orthorhombic NaLiH4N2 (#43) by PBEsol -> ρ_calc 1.406 g/cm3, avg. NN distance rNN 1.336 Å, length of lattice vector b 8.424 Å, c lattice constant 9.380 Å, average distance d_avg from Na to the 10 nearest atoms 2.580 Å, average distance d_avg from Li to the 10 nearest atoms 2.287 Å
hexagonal ZrCo6Si6 (#191) by LDA -> ρ_calc 6.853 g/cm3, avg. NN distance rNN 2.331 Å, lattice constant a 4.812 Å, c lattice constant 7.409 Å, average distance d_avg from Si to the 6 nearest atoms 2.368 Å
BaSr3Hg2Bi4 (Cm) by PBEsol -> ρ_calc 7.608 g/cm3, avg. NN distance rNN 3.116 Å, lattice constant a 15.73 Å, length of lattice vector b 7.097 Å, c lattice constant 7.164 Å, angle β between the conventional lattice vectors a and c 116.7 degrees
tetragonal KNa3Te2 (#115) by PBE -> ρ_calc 2.772 g/cm3, avg. NN distance rNN 3.257 Å, lattice constant a 5.359 Å, c lattice constant 7.577 Å, average distance d_avg from K to the 4 nearest atoms 3.361 Å, average distance d_avg from Na to the 4 nearest atoms 3.257 Å
orthorhombic Mg6SiSnGe (#44) by PBEsol -> ρ_calc 2.977 g/cm3, avg. NN distance rNN 2.768 Å, lattice constant a 4.582 Å, length of lattice vector b 6.486 Å, c lattice constant 13.71 Å, average distance d_avg from Ge to the 8 nearest atoms 2.778 Å
cubic Na3LiH4 (#221) by PBEsol -> ρ_calc 1.339 g/cm3, avg. NN distance rNN 2.314 Å, lattice constant a 4.628 Å, average distance d_avg from Li to the 6 nearest atoms 2.314 Å, average distance d_avg from Na to the 6 nearest atoms 2.314 Å
Cd4TeSe3 (P-43m) by PBE -> ρ_calc 5.383 g/cm3, avg. NN distance rNN 2.718 Å, lattice constant a 6.309 Å, average distance d_avg from Se to the 4 nearest atoms 2.702 Å, average distance d_avg from Te to the 4 nearest atoms 2.825 Å
monoclinic H16As3PF4 (#8) by PBE+D3(BJ) -> ρ_calc 0.972 g/cm3, avg. NN distance rNN 1.320 Å, lattice constant a 22.01 Å, length of lattice vector b 5.904 Å, c lattice constant 10.33 Å, angle β between the conventional lattice vectors a and c 117.7 degrees
monoclinic Cs2TlInI4 (#10) by PBE -> ρ_calc 4.348 g/cm3, avg. NN distance rNN 3.670 Å, average distance d_avg from Tl to the 6 nearest atoms 3.612 Å, average distance d_avg from In to the 6 nearest atoms 3.598 Å
orthorhombic Cs2AgVO4 (#36) by PBEsol -> ρ_calc 5.041 g/cm3, avg. NN distance rNN 2.102 Å, lattice constant a 6.065 Å, length of lattice vector b 12.74 Å, c lattice constant 8.328 Å, average distance d_avg from Ag to the 4 nearest atoms 2.275 Å
monoclinic K2Y2S3O (#6) by PBEsol -> ρ_calc 3.279 g/cm3, avg. NN distance rNN 2.624 Å, lattice constant a 6.683 Å, length of lattice vector b 3.843 Å, c lattice constant 7.609 Å, angle β between the conventional lattice vectors a and c 107.4 degrees
tetragonal lead zirconate titanate 50/50 (#123) by PBEsol -> ρ_calc 8.219 g/cm3, avg. NN distance rNN 2.149 Å, lattice constant a 5.685 Å, c lattice constant 4.061 Å, average distance d_avg from Pb to the 12 nearest atoms 2.853 Å
monoclinic Hg2AlIn3Te8 (#5) by PBEsol -> ρ_calc 6.305 g/cm3, avg. NN distance rNN 2.745 Å, lattice constant a 8.829 Å, length of lattice vector b 12.11 Å, c lattice constant 8.834 Å, angle β between the conventional lattice vectors a and c 90.00 degrees
triclinic In4AlSbAs4 (#1) by PBE -> ρ_calc 5.103 g/cm3, avg. NN distance rNN 2.606 Å, lattice constant a 6.190 Å, length of lattice vector b 7.553 Å, c lattice constant 7.572 Å, average distance d_avg from Sb to the 4 nearest atoms 2.800 Å
monoclinic Au2MgZnPt8 (#8) by PBEsol -> ρ_calc 18.53 g/cm3, avg. NN distance rNN 2.738 Å, lattice constant a 9.567 Å, length of lattice vector b 9.248 Å, c lattice constant 4.781 Å, angle β between the conventional lattice vectors a and c 120.0 degrees
monoclinic In3GaAlP4As (#8) by r2SCAN -> ρ_calc 4.448 g/cm3, avg. NN distance rNN 2.433 Å, lattice constant a 13.53 Å, length of lattice vector b 4.066 Å, c lattice constant 9.976 Å, angle β between the conventional lattice vectors a and c 119.5 degrees
monoclinic HfVO4 (#14) by PBEsol -> ρ_calc 7.369 g/cm3, avg. NN distance rNN 1.936 Å, lattice constant a 5.527 Å, length of lattice vector b 4.702 Å, c lattice constant 5.545 Å, angle β between the conventional lattice vectors a and c 113.4 degrees
orthorhombic Pt3ZnS5O (#38) by PBE -> ρ_calc 7.537 g/cm3, avg. NN distance rNN 2.248 Å, lattice constant a 3.622 Å, length of lattice vector b 8.174 Å, c lattice constant 12.30 Å, average distance d_avg from O to the 3 nearest atoms 2.124 Å
orthorhombic SiGe3O8 (#71) by LDA -> ρ_calc 5.868 g/cm3, avg. NN distance rNN 1.819 Å, lattice constant a 5.648 Å, length of lattice vector b 6.112 Å, c lattice constant 6.130 Å, average distance d_avg from Si to the 6 nearest atoms 1.797 Å
tetragonal SrPbHfTiO6 (#82) by LDA -> ρ_calc 8.256 g/cm3, avg. NN distance rNN 2.085 Å, lattice constant a 5.568 Å, c lattice constant 8.008 Å, average distance d_avg from Sr to the 12 nearest atoms 2.806 Å, average distance d_avg from Pb to the 12 nearest atoms 2.808 Å
orthorhombic Tl6TaNbS4Se4 (#35) by PBE -> ρ_calc 6.432 g/cm3, avg. NN distance rNN 2.648 Å, lattice constant a 10.83 Å, length of lattice vector b 11.61 Å, c lattice constant 7.983 Å, average distance d_avg from Nb to the 4 nearest atoms 2.355 Å
triclinic Si3GeN4O2 (#1) by PBEsol -> ρ_calc 3.275 g/cm3, avg. NN distance rNN 1.684 Å, lattice constant a 4.927 Å, length of lattice vector b 5.303 Å, c lattice constant 5.316 Å, average distance d_avg from Ge to the 4 nearest atoms 1.811 Å
antiperovskite La3InN by PBEsol -> ρ_calc 6.976 g/cm3, avg. NN distance rNN 2.742 Å, lattice constant a 5.064 Å, average distance d_avg from La to the 2 nearest atoms 2.532 Å [lab value: density 6.821 g/cm³ (cubic, calculated from X-ray lattice parameter), a = 5.128 Å]
tetragonal Cu3MgCd2P4 (#111) by PBEsol -> ρ_calc 5.194 g/cm3, avg. NN distance rNN 2.420 Å, lattice constant a 5.692 Å, c lattice constant 5.562 Å, average distance d_avg from Cd to the 8 nearest atoms 2.728 Å, average distance d_avg from Mg to the 8 nearest atoms 2.730 Å